First-principles data

Task: estimate the r2SCAN result for VSn3S4Te4 (space group C2) (remark: doubtful: it includes the strain energy of another functional's geometry).
Answer: formation enthalpy -0.4 eV atom⁻¹

Task: estimate the PBEsol result for Mn2Ga5 (space group P4/mbm) (-4.5% biaxial strain in the (001) plane, other dimensions held).
Answer: magnetization M 0.5 μ_B/atom
Experimentally, unstrained Mn2Ga5 (P4/mbm) has a saturation moment per atom of 0.3871 μB (magnetisation measurement).

Task: estimate the PBEsol+DMFT result for Nb2Ga3 (space group Cmcm).
Answer: maximum PM-phase persistent d-shell moment 0.134 Bohr magnetons, largest instantaneous d-shell magnetic moment 1.770 Bohr magnetons and quasiparticle mass enhancement 1.133

Q: What does revTPSS give for tetragonal CsAuBr3 perovskite (under biaxial strain of -0.8% in the (001) plane)?
A: The electron band mass is 0.16 m_e.

Q: What does HSE06 give for ScB4As5 (space group I-4) (remark: doubtful)?
A: The electron band mass is 0.87 m_e.

Q: What does MACE-MPA-0 (machine-learned potential) give for Cs3PbSb3 (space group Cm)?
A: The formation enthalpy is -0.4 eV atom⁻¹.

Q: What does HSE06@PBE give for Cd4SSe2Te (space group Pmm2) (at a pressure of 2 GPa)?
A: The computed min. direct gap is 1.144 eV.

Task: estimate the PBEsol result for BaPb3S4 (space group P4/mmm).
Answer: computed band gap 0.8 eV

Q: What does rVV10 give for C10H20N6NiO8S2 (space group P-1) (at 1 GPa)?
A: The cell parameter a is 6.330 Å, the length of lattice vector b is 8.190 Å, the unit-cell parameter c is 8.843 Å, the volumetric mass density is 1.922 g/cm^3, the average nearest-neighbor distance is 1.165 Å and the shortest S–neighbor distance in the first coordination shell is 1.732 Å.
Experiment gives C10H20N6NiO8S2 (P-1) a = 6.389, b = 8.488, c = 8.948 Å (293 K, X-ray diffraction, on the paper's own axes).

Q: What does r2SCAN give for RbCuWO4 (space group I-4) (+3% biaxial strain in the (001) plane)?
A: The strain energy Es is 4.581 meV per atom and the average in-plane normal stress (+ tensile, − compressive) is 1.394 GPa.

Task: estimate the TPSS result for BaPbSn2O6 (space group Pmm2) (remark: doubtful: it includes the strain energy of another functional's geometry).
Answer: formation enthalpy -1.9 eV atom⁻¹

Q: What does MS0 give for Nb2MoReTe8 (space group P3m1) (remark: doubtful: the cells may be in different spin or electronic states, so their differences needn't come from the stated change)?
A: The near-Fermi-level density of states (DOS, window half-width ≈ 0.4 eV) is 0.446 states/eV per atom and the spin polarization near the Fermi level is -11.08 %.